With SCAN, we obtain for orthorhombic Lu₂SSe₂ (Immm) (remark: doubtful: it includes the strain energy of another functional's geometry) a formation energy per atom of -2.09 eV/atom. Calculations on Ta8Co (I4/mmm) (-3% biaxial strain in the (001) plane, other dimensions held) with SevenNet-l3i5 (machine-learned potential) yield a total energy per atom referenced to zero strain of 46.81 meV per atom and a ⟨σ∥⟩ (tension positive) of -15.45 GPa. Calculations on MnFeGe (Pmmn) with SCAN+rVV10 yield a DOS near EF (about ±0.2 eV) of 0.393 states/eV per atom, a spin polarisation of the electronic states near the Fermi level of -31.82 % and a largest local magnetic moment (spin contribution) of 3.121 μ_B. With DFT (LDA), we obtain for tetragonal RuNb₈ (I4/mmm) a DOS near EF (about ±0.2 eV) of 0.964 states/eV per atom. Calculations on monoclinic SnSi₃O₈ (C2) (biaxial ε∥ = +1.5%, (001) plane) with DFT-PBEsol yield a static εr of 4.7. With AM05+U, we obtain for tetragonal FeSbO₄ (I4₁md) a magnetization M of 0.00 μB/atom. With r2SCAN+D3(BJ), we obtain for W2MoSe6 (P-6m2) (+1.5% biaxial strain in the (0001) plane, other dimensions held) a CBM effective mass of 0.70 m_e. With DFT (r2SCAN), we obtain for Zr5B4 (R-3m) (on the lattice of Zr5C4) an average nearest-neighbor distance ⟨dNN⟩ of 2.350 angstrom and a mean distance d_avg of the 6 nearest atoms from the B site of 2.376 angstrom. With PBEsol+D3(BJ), we obtain for C14H14N4Se6 (P-1) a DOS near EF (about ±0.4 eV) of 0.135 states/eV per atom. Calculations on orthorhombic Fe₇Ti₂ (Fmmm) with DFT-PBEsol yield a DOS near EF (about ±0.2 eV) of 1.172 states/eV per atom, a spin polarisation of the electronic states near the Fermi level of 3.70 %, a GH of 61.83 GPa, a Hill-averaged Young's modulus of 165.4 GPa, a largest local magnetic moment (spin contribution) of 1.848 μ_B and an isotropic Poisson ratio (VRH) of 0.337. With PBE0-1/3, we obtain for CuSiF6 (P-1) a magnetization M of 0.12 μB/atom. With DFT-PBEsol, we obtain for rhombohedral NbAg₃Se₃Te (R3m) a transverse wave speed cT in a polycrystalline solid of 1.487 km s⁻¹ and an elastic-constant Debye temperature TD of 161.2 K. Calculations on monoclinic CuYGeS₃ (P2₁/m) with DFT-PBEsol yield a CBM effective mass of 0.80 m_e. Calculations on orthorhombic Bi₂Zr₃P (Cmcm) with DFT (r2SCAN) yield a ρ of 8.811 g/cm^3, an average nearest-neighbor distance ⟨dNN⟩ of 2.785 angstrom, a lattice constant a of 3.630 angstrom, a cell length b of 10.49 angstrom, a c-axis lattice parameter of 14.31 angstrom and a mean distance d_avg of the 7 nearest atoms from the P site of 2.793 angstrom. With PET-OMat-S (machine-learned potential), we obtain for monoclinic GaIn₅P₄Sb₂ (Cm) a formation energy per atom of -0.16 eV/atom. Calculations on tetragonal MnNb₂ (I4/mmm) with DFT (r2SCAN) yield an elastic-constant Debye temperature TD of 395.2 K. With DFT-PBEsol, we obtain for Li2Ge2S3 (C2/m) a CBM effective mass of 0.37 m_e. With MS-B86bl, we obtain for rhombohedral SnCdPb₂S₄ (R3m) a hole effective mass (harmonic mean over directions) of 0.337 m_e. Calculations on rhombohedral Tc₂Ba₆N₆O (R-3) with DFT-PBEsol (remark: without LO-TO splitting) yield a maximum zone-center phonon frequency (no LO-TO splitting) of 819 cm^-1. Calculations on cubic CdAgCr₄Se₈ (F-43m) with hybrid DFT (HSE06) yield a V/N of 22.2 Å³/atom. With rVV10, we obtain for C28H22O2S4 (P21/c) a lowest Γ-point phonon frequency excluding acoustic modes (imaginary reported as negative) of 17.93 cm^-1. With DFT-PBEsol, we obtain for tetragonal spinel V₂ZnO₄ (biaxial ε∥ = +3%, (001) plane) a magnetization M of 0.00 μB/atom. With BEEF-vdW, we obtain for tetragonal AlGeTaO₆ (P4₂nm) (+3% axial strain in the [001] direction) a hole effective mass (harmonic mean over directions) of 1.652 m_e. With hybrid DFT (HSE06), we obtain for Ga2Al4P3Sb3 (P-4m2) (P-4m2 order with 44% unlike pairs) a theoretical bandgap energy of 1.14 eV. With MACE-MPA-0 (machine-learned potential), we obtain for tetragonal Ni₅Pt₃Mn₂ (P4/mmm) a stiffness matrix element C44 of 108.9 GPa, an isotropic Poisson ratio (VRH) of 0.324, a longitudinal wave velocity of the polycrystalline aggregate of 4.743 km s⁻¹, a transverse wave speed cT in a polycrystalline solid of 2.419 km s⁻¹ and an elastic-constant Debye temperature TD of 343.2 K. Calculations on Ta3NbRu4 (I4/mmm) with WC yield a DOS near EF (about ±0.2 eV) of 0.827 states/eV per atom. With DFT (r2SCAN), we obtain for monoclinic Ag₈ZrHf (C2/m) a V/N of 18.0 Å³/atom. Calculations on monoclinic Bi₄Sn₄RbCs₃ (Cm) (-4.5% axial strain in the [001] direction) with DFT-PBEsol yield a V/N of 40.9 Å³/atom. Calculations on rock salt PuAs with DFT (LDA) yield a stiffness matrix element C12 of 10.90 GPa, a stiffness matrix element C44 of 27.35 GPa, a largest local magnetic moment (spin contribution) of 4.585 μ_B, an isotropic Poisson ratio (VRH) of 0.259, a longitudinal wave velocity of the polycrystalline aggregate of 3.737 km s⁻¹ and a transverse wave speed cT in a polycrystalline solid of 2.130 km s⁻¹. Experimentally, it has an ordered moment of 0.67 μB (for Pu). Calculations on RhRu6Pt (P-6m2) with DFT-PBEsol yield a V/N of 13.5 Å³/atom. Calculations on SnSi2O6 (C222) (P2 order with 67% unlike pairs) with DFT (r2SCAN) yield a V/N of 16.3 Å³/atom. With r2SCAN-L, we obtain for D019 Fe3Ge (P63/mmc) a DOS near EF (about ±0.2 eV) of 0.542 states/eV per atom, a spin polarisation of the electronic states near the Fermi level of -20.07 % and a largest local magnetic moment (spin contribution) of 2.246 μ_B. When it is measured, the ordered moment is 2 μB (hexagonal kagome, Mn3Sn type, for Fe).